## PtPdNi2 (Pmmm), (110) surface, 4.3 Å film
EAM (force field) results
surface energy per unit area: 2.00 J/m^2

## KAlSiO4 (P31c, #159)
PBE0 results
calculated maximum bandgap in the neighbourhood of the Fermi energy: 7.104 eV
calculated highest occupied to lowest unoccupied eigenvalue gap: 7.104 eV

## Ga3Al3AsSb5 (P1, #1), selenium-for-antimony substitution (site 3 of 5), 1 in 10
PBE results
calculated highest occupied to lowest unoccupied eigenvalue gap: 0.000 eV

## CuSnO2 (P4mm, #99), two-dimensional crystal, 2 layers
LDA results
remark: doubtful
DOS within ~0.2 eV of EF: 0.293 states/eV per atom

## 1T-Sc2CCl2, two-dimensional crystal, 1 layer
r2SCAN results
conduction band minimum below the vacuum level: 4.95 eV

## HfZrO4 (P21/m), (010) surface, 7.1 Å film
PBEsol results
calculated electronic band gap: 3.55 eV

## rock-salt TiC (Fm-3m), Hf substituting for Ti, 1 in 16
PW91 results
DOS within ~0.4 eV of EF: 0.157 states/eV per atom

## B5N2P3 (Imm2, #44)
r2SCAN results
remark: doubtful: it includes the strain energy of another functional's geometry
ΔEf: -0.39 eV atom⁻¹

## Ni3TeO6 (nickel orthotellurate) (R3, #146), nitrogen-for-oxygen substitution (site 2 of 2), 1 in 24
r2SCAN results
remark: not the ground state; doubtful: it includes the strain energy of another functional's geometry
substitution energy: 3.75 eV

## BiSb7S6Se6, sheet
rVV10 results
remark: doubtful
conduction band minimum below the vacuum level: 4.69 eV

## ordered Sn0.0625Ge0.0625Si0.875 (Amm2, #38)
GFN1-xTB (tight binding) results
bulk modulus K: 82 GPa

## ordered Mo0.5W0.5S2 (P-6m2, #187), neutral tungsten-site vacancy, 24-atom cell
GFN1-xTB (tight binding) results
remark: doubtful: it relaxed to a cell whose proportions differ from the given one's by over 8%
calculated highest occupied to lowest unoccupied eigenvalue gap: 0.145 eV

## InGaSSe (R3m, #160), two-dimensional crystal, 2 layers
HSE06 results
remark: doubtful
ionization potential: 6.12 eV

## α-Ta2C (P-3m1)
r2SCAN results
ΔEf: -0.72 eV atom⁻¹
observed: formation enthalpy = -51 kcal/mol, or -0.737 eV/atom (298 K)

## Al3GaP2As2 (R3m, #160)
r2SCAN+rVV10 results
volume: 21.5 Å³ per atom

## In3Ga2AlP6 (Cm, #8), zinc-for-gallium substitution (site 2 of 2), 1 in 6
LDA results
remark: doubtful
calculated maximum bandgap in the neighbourhood of the Fermi energy: 0.863 eV

## Al6AsP5 (P31m, #157)
GFN1-xTB (tight binding) results
volume: 21.4 Å³ per atom

## GaSe (gallium selenide) (P6_3/mmc, #194), (10-10) surface plane, 9.8 Å film
PBE results
mean nearest-neighbor separation: 2.695 Å
slab thickness between the outermost nuclei: 8.696 Å
minimum atomic pair distance r_min: 2.651 Å

## cubic diamond (carbon), (110) surface plane, 6.3 Å film, hydrogen-capped
PBE+D3(BJ) results
conduction band minimum below the vacuum level: 1.05 eV

## beta-MoSi2 (P6222), (0001) surface, 4.4 Å film
PBE results
WF: 4.18 eV
observed: MoSi2 (I4/mmm): work function = 4.5 eV (approximate mid-value of reported values)

## wurtzite MgTe (P63mc), (11-20) surface, 11.4 Å film
HSE06@PBE results
ionization potential: 6.33 eV

## CdZn2S2Se (I-4m2, #119), (100) surface plane, 7.9 Å film
LDA results
ionization potential: 5.90 eV

## Mg2Ga3AlO8 (Cm, #8), neutral magnesium antisite on the gallium site (4-fold site), 28-atom cell
PBE results
calculated maximum bandgap in the neighbourhood of the Fermi energy: 3.277 eV
calculated highest occupied to lowest unoccupied eigenvalue gap: 0.000 eV

## GeSb2S2Te2 (R3m, #160), two-dimensional crystal, 1 layer
r2SCAN+rVV10 results
remark: doubtful
ionization potential: 5.27 eV

## Fe2As (diiron arsenide) (P4/nmm, #129), (100) surface plane, 8.9 Å film
SevenNet-l3i5 (machine-learned potential) results
surface energy per unit area: 1.05 J/m^2

## In4Ga4S3Se5 (Pm, #6), neutral indium-site vacancy (next to 1 Ga and 3 Se), 32-atom cell
PBE+D3(BJ) results
remark: doubtful: the moment doesn't fit the electron count, so bands are partly filled on this k-mesh
total spin moment per cell: 0.630 μB
largest on-site spin moment: 0.106 μB

## CaF2-type nickel disilicide, (111) surface plane, 15.6 Å film
PBEsol results
WF: 4.62 eV
observed: NiSi2 (Fm-3m): work function = 5.03 eV

## SnO2 (tin dioxide) (P3_221, #154), (0001) surface plane, 10.6 Å film
PBE+D3 results
ionization potential: 7.36 eV
observed: SnO2 (rutile, P42/mnm): ionisation energy = 8.5 eV

## CdTaVO6 (Cm, #8)
SevenNet-0 (machine-learned potential) results
G_VRH: 39.16 GPa
Young's modulus E in the Hill approximation: 103.9 GPa
maximum zone-centre phonon frequency ω_max of the modelled cell: 832.2 cm-1
νH: 0.326
polycrystalline longitudinal elastic wave velocity vl: 4.948 km/s
transverse sound velocity vt of the polycrystalline aggregate: 2.514 km/s

## NbMn (R-3m, #166)
PBEsol results
calculated electronic band gap: 0.00 eV

## Ti3Cu2Al (Pmmn, #59)
PET-OMat-S (machine-learned potential) results
G_VRH: 50.21 GPa
Young's modulus E in the Hill approximation: 131.6 GPa
νH: 0.311
polycrystalline longitudinal elastic wave velocity vl: 5.780 km/s
transverse sound velocity vt of the polycrystalline aggregate: 3.029 km/s
Debye temperature ΘD from the average sound velocity: 408.5 K

## Cd4Mg2S3Se3 (P-3m1)
PBE results
remark: doubtful
DOS within ~0.4 eV of EF: 0.084 states/eV per atom